Simulation summary

Mn4AlC2As (P-6m2) was studied in HISS, where its magnetization M equals 1.39 μ_B/atom.
Within OFR2, neutral In on the As site (site 4 of 4) in In7PAs4Sb2 (R3m) (relative to the pure elements, supercell of 42 atoms) (remark: doubtful: it includes the strain energy of another functional's geometry) is found to have a formation enthalpy of 2.05 eV.
Within r²SCAN+D3(BJ)-ATM, neutral Cu on the Sb site in CaCu2Sb2O4Se2 (I4/mmm) (relative to the pure elements, supercell of 44 atoms) (remark: doubtful: it includes the strain energy of another functional's geometry) is found to have a formation enthalpy of 3.00 eV.
Within hybrid DFT (HSE06), Fe6BGe2 (P-62m) (remark: doubtful: it includes the strain energy of another functional's geometry) is found to have a ΔH_f of 0.00 eV atom⁻¹.
Within DFT (r2SCAN), the (010) facet of BaGaSnSb3 (P21/m) (4.5 Å thick film) is found to have a conduction band minimum below the vacuum level of 3.27 eV.
Ti3SiO8 (Immm) was studied in DFT (r2SCAN), where its ρ_calc equals 4.249 g/cc, its avg. NN distance r_NN equals 1.854 Å, its lattice parameter along the a axis equals 5.805 Å, its unit-cell edge length b equals 6.336 Å, its lattice parameter c equals 6.369 Å and its mean Ti–neighbor distance (6 nearest neighbors) equals 1.956 Å.
CuAg4 (Immm) was studied in vdW-DF3-opt1, where its density of electronic states g(E) within roughly 0.4 eV on either side of the Fermi level equals 0.274 states/eV per atom.
ordered HfSe1.4Te0.6 (Cm) was studied in r²SCAN+D3(BJ), where its lattice parameter along the a axis equals 33.09 Å, its unit-cell edge length b equals 3.819 Å and its lattice parameter c equals 6.478 Å.
Se-site Cl (site 1 of 3) in K2GeSe3 (P-1) (substitution level 1/18) was studied in hybrid DFT (HSE06), where its theoretical largest eigenvalue gap in the neighborhood of the Fermi level equals 1.204 eV, its theoretical gap between the highest occupied and lowest unoccupied levels equals 1.204 eV, its total magnetic moment per cell equals 1 Bohr magnetons and its max. atomic spin moment m_s equals 0.210 Bohr magnetons.
Within DFT-PBEsol, Ti2InN MAX phase is found to have a cell volume per atom of 14.0 Å3/atom.
A neutral N interstitial in MgAu6In (P-6m2) (24-atom cell) was studied in DFT (r2SCAN), where its maximum change in position of a host atom equals 0.276 Å.
Within DFT-PBEsol, vanadium-site Ti in monazite-type lanthanum vanadate (substitution level 1/4) is found to have a theoretical largest eigenvalue gap in the neighborhood of the Fermi level of 3.291 eV and a theoretical gap between the highest occupied and lowest unoccupied levels of 0.022 eV. In experiments on undoped LaVO4 (monoclinic monazite, P21/c), the band gap is 3.5 eV (powder).
Ta substituting for Y in Y2Pd4InGe3 (C222) (1 in 6) was studied in hybrid DFT (HSE06), where its density of electronic states g(E) within roughly 0.4 eV on either side of the Fermi level equals 0.410 states/eV per atom.
Within hybrid DFT (HSE06), the (11-20) facet of Sc2Au4ZnGa (R-3m) (9.2 Å thick film) is found to have a theoretical energy gap of 0.00 eV.
A neutral Cs vacancy (9-fold site) in Cs2Sr2AsSb (P4mm) (24-site supercell) was studied in DFT (LDA) (remark: doubtful), where its total magnetic moment per cell equals 0.407 Bohr magnetons and its max. atomic spin moment m_s equals 0.056 Bohr magnetons.
Within DFT-PBEsol, the (001) facet of YPdGa (Pnma) (11.3 Å thick film) is found to have an E_surf of 1.63 J/m².